Simulation summary

crystal	space group	system	theory	remark	result	lab value
Ti$_{3}$Cu$_{2}$In$_{3}$	P$\bar{6}$2m, No. 189	(0001) in-plane biaxial strain of +1.6%	r²SCAN	-	DOS within ~0.2 eV of E$_{F}$ 0.620 states/eV per atom; spin polarisation of the electronic states near the Fermi level -57.56 %; largest atomic spin magnetic moment 0.274 Bohr magnetons	-
TaW2Rh	Fm-3m	-	PET-OMat-S (machine-learned potential)	-	atomic volume 16.2 Å³ per atom	-
Cu$_{2}$HgSiSeS$_{2}$Te	Cm, No. 8	uniaxial strain ∥ [001]: +3%, transverse dimensions constant	revM11	-	theoretical energy gap 5.63 eV	-
CaCu4In2Sn	R-3m	-	PBEsol	-	bulk elastic modulus 58 GPa	-
CuHgTlTe$_{3}$	Cm, No. 8	-	PBEsol	-	atomic volume 31.8 Å³ per atom	-
Rh$_{2}$FeSe$_{6}$	C2/m, No. 12	-	PBEsol+DMFT	-	largest local d moment surviving at long times in the paramagnet 0.166 Bohr magnetons; maximum short-time (τ = 0) d-shell moment 1.576 Bohr magnetons; quasi-particle mass in units of the bare band mass 1.134	-
PtFeCo$_{6}$	Cmmm, No. 65	-	AM05	doubtful: it includes the strain energy of another functional's geometry	formation enthalpy 0.01 eV per atom	-
CuAlF$_{6}$	P3, No. 143	-	optPBE-vdW	doubtful: it includes the strain energy of another functional's geometry	formation enthalpy -2.56 eV per atom	-
BaSn$_{2}$	P6/mmm, No. 191	-	HSE06	-	DOS within ~0.2 eV of E$_{F}$ 0.504 states/eV per atom; C11 39.33 GPa; C12 59.23 GPa; C13 12.63 GPa; C33 40.43 GPa; C44 20.20 GPa	-
Lu$_{2}$Cu$_{2}$SrPbTe$_{6}$	Amm2, No. 38	-	HISS	-	theoretical energy gap 1.57 eV	-
TiPd$_{6}$Ge$_{6}$	P6/mmm, No. 191	-	HSE06	doubtful: it includes the strain energy of another functional's geometry	formation enthalpy -0.44 eV per atom	-
triclinic tetrathiafulvalene (C$_{6}$H$_{4}$S$_{4}$)	-	pressure: 2 GPa	HSE06+D3(BJ)	doubtful: the cell isn't fully relaxed	atomic volume 12.5 Å³ per atom	C6H4S4 (P-1) at ambient pressure: volume = 14.46 Å³/atom (100 K, diffraction)
Sr$_{3}$Au$_{2}$Sn$_{3}$Pb	P1, No. 1	Cm chemical order, 67% hetero-pairs	optB88-vdW	-	DOS within ~0.4 eV of E$_{F}$ 0.384 states/eV per atom	-
HfAlN	P4/nmm, No. 129	-	r²SCAN	-	bulk elastic modulus 149 GPa	-
LiAg3	Pm-3m	on the lattice of PtAg3	MACE-MPA-0 (machine-learned potential)	-	bulk elastic modulus 64 GPa	-
Fe$_{2}$CoGe	P4/mmm, No. 123	-	MACE-MPA-0 (machine-learned potential)	-	atomic volume 11.9 Å³ per atom	-